With HSE06, we obtain for AgSbSe2 [#166] a calculated bandgap energy of 0.22 eV. Measurements on AgSbSe2 (rocksalt (B1), Fm-3m) find a band gap of 0.6 eV.
Calculations on AgBaSeF [#129] with r2SCAN+rVV10 yield a V/N of 22.0 Å³/atom.
With r2SCAN+rVV10, we obtain for AgBi2O2I3 [#129] (gap: HSE06, wavelength: 589, thickness: 500) a calculated EP at the smallest direct gap of 0.15 eV.
Calculations on BaCaMgTe2Se [Cmcm] with r2SCAN yield an enthalpy of formation of -1.80 eV atom⁻¹.
With PBE, we obtain for Mg(NO3)2 [#122] a V/N of 15.5 Å³/atom.
Calculations on Na5Fe3O8 [P-1] with r2SCAN+U yield an enthalpy of formation of -1.66 eV atom⁻¹.
Calculations on MnSiO4 [#65] with r2SCAN+U yield a bulk modulus B0 of 281 GPa.
With BEEF-vdW, we obtain for Ni6BP2 [#189] (compare: mixture) a DFT formation energy E_form (BEEF-vdW) of -0.423 eV atom⁻¹, a BEEF-vdW ensemble spread in E_form of 0.119 eV atom⁻¹, a spread of ΔE = E − E(competing-phase mixture) of 46 meV per atom and a fraction of the ensemble in which it is lower in energy than the mixture of competing phases of 80 %.
Calculations on Pb3O4 [#135] with r2SCAN yield an ion-clamped dielectric constant (r²SCAN) of 5.26.
With r2SCAN+rVV10, we obtain for TiTaNb5Mo [#160] a net magnetic moment μ of 0.00 μB/atom.
Calculations on Rb2SiI6 [#225] with HSE06 yield a calculated minimum direct band gap of 0.67 eV.
With r2SCAN, we obtain for Li2NbH7 [#11] a V/N of 8.2 Å³/atom.
With r2SCAN, we obtain for EuY3In4 [#139] a net magnetic moment μ of 0.00 μB/atom.
With PET-MAD corrected by r2SCAN, by classical dynamics at 300 K, we obtain for CsAlTiO4 [#216] (temperature: 1200) a linear expansion coefficient α at room temperature from MD with a DFT-corrected force field of -3.3 ppm/°C.
With r2SCAN, we obtain for EuMg3SiN4 [#88] (remark: the magnetic order is undecided) a largest atomic magnetic moment of 6.77 μB and a spontaneous magnetization of 0.73 T.
With r2SCAN, we obtain for SnMo4O6 [#127] a net magnetic moment μ of 0.00 μB/atom.
Calculations on Au2HgIn2Sn [#160] with r2SCAN yield a mass density of 10.84 g/cm³, a formation energy with respect to competing phases of 17 meV per atom, a cohesive energy Ec of 2.74 eV atom⁻¹ and a density of states at the Fermi energy of 0.33 per eV per atom.
With r2SCANh, we obtain for Zn2Si2AsP3 [P2221] a net magnetic moment μ of 0.00 μB/atom.
With r2SCAN, we obtain for KTeF7 [#63] a V/N of 17.9 Å³/atom.
Calculations on LiFeIO6 [#149] with r2SCAN yield a mass density of 4.78 g/cm³, a formation energy with respect to competing phases of 47 meV per atom and a cohesive energy Ec of 3.71 eV atom⁻¹.
Calculations on CdZnNI [#62] with r2SCAN yield an enthalpy of formation of -0.26 eV atom⁻¹.
With r2SCAN fit to orders, Monte Carlo, we obtain for BaMnF4 [#36] (transition: Néel) a Néel point from a spin-model fit to magnetic orders of 38 K. Experimentally, BaMnF4 (Cmc21) has a Néel temperature of 25 K (approximate value).
Calculations on RbZnInP2 [C2/m] with r2SCAN yield a net magnetic moment μ of 0.00 μB/atom.
Calculations on MoF3 [#167] with r2SCAN yield a V/N of 14.2 Å³/atom. Experiment gives it a volume of 14.10 Å³/atom (diffraction).
With r2SCAN+D3, we obtain for HgAuSCl [#11] a V/N of 25.5 Å³/atom.
Calculations on Fe2Sc2Mo2O13 [#149] with r2SCAN yield a V/N of 13.9 Å³/atom.
With HSE06, we obtain for Sr2InTaO6 [#225] a calculated bandgap energy of 5.98 eV. As measured, Sr2InTaO6 (P21/c) has a band gap of 3.84 eV (powder, diffuse reflectance).
Calculations on Li3Gd5Pt3Te9 [#157] with r2SCAN+rVV10 yield an enthalpy of formation of -1.27 eV atom⁻¹.
With r2SCAN+rVV10, we obtain for La2TeI2 [#164] a mass density of 5.65 g/cm³, a formation energy with respect to competing phases of -4 meV per atom, a cohesive energy Ec of 4.51 eV atom⁻¹ and a density of states at the Fermi energy of 0.54 per eV per atom.
With r2SCAN+D4, we obtain for GeNCl [#29] a net magnetic moment μ of 0.00 μB/atom.
Calculations on O2H4I3Cl [Pm] with r2SCAN+D4 yield a V/N of 23.8 Å³/atom.
Calculations on SbAsO3 [#198] with PBE yield a mass density of 3.20 g/cm³, a formation energy with respect to competing phases of 47 meV per atom and a cohesive energy Ec of 4.21 eV atom⁻¹.